rhombohedral Cd2Zn3S4Te [R3m, rhombohedral] was studied in PBE, where its min. optical phonon freq. at Γ (imag. as negative) equals 20.62 1/cm.
The Br_Cl defect in a sheet of ZrNCl (substitution level 1/8) was studied in PBEsol (remark: doubtful), where its ionisation energy equals 6.5 eV.
Within RPBE+D3, a neutral O vacancy in BeO [P42/mnm] (32-atom cell) is found to have a calculated largest E_g near the Fermi energy of 4.699 eV and a calculated gap between the highest occupied and lowest unoccupied levels of 4.699 eV. Experimentally, undoped BeO (wurtzite, P63mc) has a band gap of 10.6 eV.
Within LDA, a sheet of graphite (C) [P63/mmc] (2 layers) (remark: doubtful) is found to have a work function of 4.5 eV. Measurements on C (graphene, P63/mmc) find a work function of 4.34 eV (monolayer, film).
A 2D sheet of BiSbSTe2 was studied in HSE06, where its ionisation energy equals 5.4 eV.
Within PBE, the neutral Va_O defect (site 6 of 6) in monoclinic MgZn5O6 [Cm, monoclinic] (36-atom simulation cell, with respect to the elemental phases) is found to have a formation energy E_f of 4.1 eV.
Within PBEsol, the (1 1 1) surface of Ge-I (13.3 Å thick hydrogen-passivated film) is found to have a calculated band gap of 0.2 eV.
The As_O defect in tetragonal GeO2 (substitution level 1/16) was studied in SCAN, where its total magnetization of the cell equals 1 Bohr magnetons and its max. atomic spin moment m_s equals 0.343 Bohr magnetons.
The W_Ta defect (site 2 of 2) in monoclinic TaNbN2 [Cm, monoclinic] (substitution level 1/8) was studied in PBEsol, where its length of lattice vector a equals 10.60 angstrom, its lattice constant b equals 2.883 angstrom, its unit-cell parameter c equals 5.770 angstrom, its mean dopant-site bond length (CN = 6) equals 2.190 angstrom and its lattice volume change on a per-atom basis equals -0.414 %.
rhombohedral Bi2Te3 [R-3m, rhombohedral] was studied in HSE06@PBE, where its calculated band gap equals 0.5 eV. In experiments on it, the band gap is 0.15 eV (rhombohedral tetradymite, spectroscopy).
Within PET-MAD-S 1.6 (machine-learned potential), the (1 0 0) surface of tetragonal RhNiAs [P4/nmm, tetragonal] (8.9 Å thin film) is found to have a surface energy σ of 1.6 J m⁻².
Within PET-OMAD-S (machine-learned potential), the (11-20) surface of trigonal InScN2 [P3m1, trigonal] (7.1 Å thin film) is found to have a surface energy σ of 1.5 J m⁻².
Within PBEsol, the neutral Va_P defect (next to 4 Al) in tetragonal InAlP2 [P-4m2, tetragonal] (32-atom host supercell) is found to have a max. atomic spin moment m_s of 0.043 Bohr magnetons.
Within PBE+D3, a 2D sheet of monoclinic BiSbSeTe2 [C2/m, monoclinic] (N = 2 layers) is found to have a CBM depth below vacuum of 4.5 eV.
Within r2SCAN, the (0001) surface of trigonal CoNi2 [P-3m1, trigonal] (12.0 Å thin film) is found to have a net magnetization of 1.1 μB/atom.
The (11-20) surface of ScAlN2 [R-3m] (7.6 Å film) was studied in SCAN, where its calculated band gap equals 1.0 eV.
The (100) surface of In5P4As [Imm2] (8.5 Å film) was studied in RPBE, where its ionisation energy equals 5.0 eV.
The neutral Au_Ga defect in tetragonal AuGaAl [I-4m2, tetragonal] (in-plane strain: +4.5% biaxial, plane: (001), cell size: 24 atoms, μ_i = μ_i(pure element)) was studied in rev-vdW-DF2 (remark: doubtful: it includes the strain energy of another functional's geometry), where its formation energy E_f equals 0.4 eV.
A 2D sheet of rhombohedral PbSnI6 [R3, rhombohedral] (N = 2 layers) was studied in LDA, where its ionisation energy equals 6.3 eV.
The (1 0 0) surface of tetragonal TaGa2Al [I-4m2, tetragonal] (7.6 Å thin film) was studied in PBEsol, where its surface energy σ equals 1.9 J m⁻².
The P_O defect in stishovite (SiO2) [P42/mnm, tetragonal] (substitution level 1/16) was studied in PBEsol, where its energy of substitution equals 9.8 eV.
Within r2SCAN, the Pb_Ag defect in L11 AgSbTe2 (substitution level 1/7) is found to have a length of lattice vector a of 4.362 angstrom, a unit-cell parameter c of 21.13 angstrom, a mean dopant-site bond length (CN = 6) of 3.160 angstrom and a lattice volume change on a per-atom basis of 2.439 %.
Within PBEsol, the (1 1 0) surface of cubic Na3Bi (8.1 Å thin film) is found to have a work function of 3.6 eV.
Within PBEsol, the (11-20) surface of β-NaS [P63/mmc, hexagonal] (8.9 Å thin film) is found to have a CBM depth below vacuum of 2.6 eV.